DFT results

Bi2Cd in I4122 was studied in PET-MAD-S 1.6 (machine-learned potential), where its bulk elastic modulus equals 27 GPa.
SnGe2Si3N8 in Pm was studied in PET-OMat-S (machine-learned potential), where its bulk elastic modulus equals 154 GPa.
2H epsilon-GaSe was studied in PBE+D3(BJ), where its bulk elastic modulus equals 31 GPa. When GaSe (P-6m2) is measured, the bulk modulus is 34 GPa (give or take 2, by compression).
MgGeN2 in R3m was studied in MACE-MPA-0 (machine-learned potential), where its bulk elastic modulus equals 123 GPa.
Ga2InLuO6 in P-3m1 (at the lattice parameters of ScInGa2O6) was studied in MACE-MPA-0 (machine-learned potential), where its bulk elastic modulus equals 189 GPa.
Within MACE-MPA-0 (machine-learned potential), W5HfCN5 in P3m1 is found to have a bulk elastic modulus of 405 GPa.
Within MACE-MPA-0 (machine-learned potential), In6LaLi in P4/mmm is found to have a bulk elastic modulus of 37 GPa.
wurtzite GaSb in P63mc was studied in DFT (PBEsol), where its bulk elastic modulus equals 49 GPa. When GaSb (zincblende, F-43m) is measured, the bulk modulus is 56 GPa.
ZrSiC2 in P3m1 was studied in PET-MAD-S 1.6 (machine-learned potential) (remark: doubtful: the cell is unstable against strain in DFT), where its bulk elastic modulus equals 165 GPa.
Co6TaAl in P4/mmm was studied in EAM (force field), where its bulk elastic modulus equals 168 GPa.
Within SevenNet-0 (machine-learned potential), MoCrN2 in Pmm2 is found to have a bulk elastic modulus of 342 GPa.
AgHgPd2 in C2/m was studied in PET-OMat-S (machine-learned potential), where its bulk elastic modulus equals 116 GPa.
Within DFT (PBEsol), ε-Ti2N is found to have a bulk elastic modulus of 220 GPa.
Within PET-OMat-S (machine-learned potential), Ni4Pd2PtFe in P4mm is found to have a bulk elastic modulus of 170 GPa.
Within rigid-ion Morse (force field), GeSiO4 in Cmmm is found to have a bulk elastic modulus of 295 GPa.
Within DFT (PBEsol), MgCd2ZnO4 in P3m1 is found to have a bulk elastic modulus of 112 GPa.
Within DFT (PBEsol), Cd2SeTe in P2 is found to have a bulk elastic modulus of 37 GPa.
AlScLuLaO6 in R3 was studied in MACE-MPA-0 (machine-learned potential), where its bulk elastic modulus equals 121 GPa.
Within DFT (PBEsol), Ta2Cl in C2/m is found to have a bulk elastic modulus of 129 GPa.
Within DFT (PBEsol), face-centered cubic Rh is found to have a bulk elastic modulus of 297 GPa. When it is measured, the bulk modulus is 270.4 GPa (300 K).
GaAlAsBi in I212121 was studied in r2SCAN meta-GGA, where its bulk elastic modulus equals 57 GPa.
NbHfCSi in R3m was studied in SevenNet-l3i5 (machine-learned potential), where its bulk elastic modulus equals 171 GPa.
Ti3WSi4 in Pm was studied in PET-OMat-S (machine-learned potential), where its bulk elastic modulus equals 164 GPa.
Within DFT (PBE), SiSe2 in I-42d is found to have a bulk elastic modulus of 19 GPa.